LaTiAl2O6 [R32] by r²SCAN -> atomic volume 10.2 Å3/atom
AuAg3In [R3m] by PET-OMAD-S (machine-learned potential) -> heat of formation 0.02 eV atom⁻¹
hexagonal WC [P-6m2] by GGA-PBEsol -> DOS within ~0.2 eV of E_F 0.146 states/eV per atom, Voigt–Reuss–Hill shear modulus 296.5 GPa, Young's modulus (Voigt–Reuss–Hill average) 716.4 GPa, second-order elastic constant C11 736.9 GPa, second-order elastic constant C12 243.5 GPa, second-order elastic constant C13 188.4 GPa; vs expt.: shear modulus = 270 GPa (ceramic, typical value), Young's modulus = 696.27 GPa (293 K), C11 = 720 GPa (single crystal), C12 = 254 GPa (single crystal, ultrasonic pulse-echo), C13 = 267 GPa (single crystal)
Mo6CoIr [Pm-3], (111) in-plane biaxial strain of +1.5% by PW91 -> net magnetization 0.22 μB/atom
FeCoB2 [Pmn21], (010) in-plane biaxial strain of -0.5% by GGA-PBE -> net magnetization 0.29 μB/atom
NaHV2O6 [R3] by GGA-PBEsol -> heat of formation -2.01 eV atom⁻¹
PdNiSn2 [Pmn21], lattice fixed to that of PdNiGe2 by GGA-PBEsol -> DOS at E_F 0.238 states/eV per atom
InGa3Al2P6 [Pm], +1.5% strain along the [010] axis, no transverse cell relaxation by GGA-PBE -> mean distance to the closest neighbouring atom 2.403 Å, shortest In nearest-neighbour distance 2.541 Å, longest In bond length in the first coordination shell 2.565 Å
TiRuPtAl [P4mm] by SevenNet-l3i5 (machine-learned potential) (remark: without LO-TO splitting) -> highest phonon wavenumber at q = 0 (without LO–TO splitting) 377 cm⁻¹
InGa5Te6, sheet, +2.4% biaxial strain in its plane by r²SCAN -> electron affinity 3.72 eV
Hf2SnSiO8 [I-4m2] by GGA-PBEsol -> low-frequency dielectric constant 38.2
ScInS2Te [Imm2] by GGA-PBE -> bulk modulus K 12 GPa
HfGe4SiN8 [R3m], (10-10) in-plane biaxial strain of +1.6% by r²SCAN -> cell parameter along the c axis 14.55 Å, density 6.900 g/cc, mean distance to the closest neighbouring atom 1.942 Å, shortest N nearest-neighbour distance 1.893 Å, longest N bond length in the first coordination shell 2.074 Å, ε_⊥ (normal to the (10-10) plane) -1.080 %
rutile-type SiO2 by GGA-PBE -> second-order elastic constant C33 691.4 GPa, second-order elastic constant C44 229.0 GPa, ν (Hill average) 0.201, polycrystalline longitudinal sound velocity 11.42 km/s, transverse acoustic velocity v_T in polycrystalline form 6.984 km/s, Debye temperature Θ_D from the average sound velocity 1146 K; vs expt.: C33 = 776 GPa (stishovite (rutile structure), 298 K), C44 = 258 GPa (stishovite, Brillouin scattering), Poisson's ratio = 0.217 (single crystal, Hill average of measured single-crystal constants), longitudinal speed of sound = 11.92 km/s (stishovite, 300 K), transverse speed of sound = 7.36 km/s (stishovite, 298 K, isotropic average from elastic moduli), Debye temperature = 1217 K (stishovite, from elastic constants, from room-temperature mean sound velocity)
BaAl4 [I4/mmm] by SCAN -> DOS within ~0.2 eV of E_F 0.253 states/eV per atom
MgCd2ZnO4 [Pm], strained +5.4% in shear between [100] and [010] by HSE06@PBE -> calculated lowest direct band-gap energy E_dir 2.019 eV
Pd [Fm-3m] by GFN1-xTB (tight binding) -> atomic volume 15.8 Å3/atom; vs expt.: volume = 14.75 Å³/atom (diffraction)
HfTiB2 [P21/m] by GGA-PBE -> atomic volume 11.9 Å3/atom
KLaTi2Se6 [P4/mmm] by GGA-PBEsol -> DOS within ~0.2 eV of E_F 0.331 states/eV per atom
WHfS4 [P-6m2], lattice fixed to that of WMoS4 by DFT-LDA -> DOS within ~0.2 eV of E_F 0.175 states/eV per atom
Zr3TiC4 [Pm-3m], lattice fixed to that of HfZr3C4 by r²SCAN (remark: doubtful) -> DOS within ~0.2 eV of E_F 0.114 states/eV per atom
Cs2MoZnF6 [Fm-3m] by GGA-PBE -> heat of formation -2.29 eV atom⁻¹
Na2Be2AsSb [P-6m2] by PBE+D3(BJ) -> atomic volume 20.0 Å3/atom
simple cubic Sb by r2SCAN+D4 -> atomic volume 29.0 Å3/atom; vs expt.: volume = 31.55 Å³/atom (diffraction)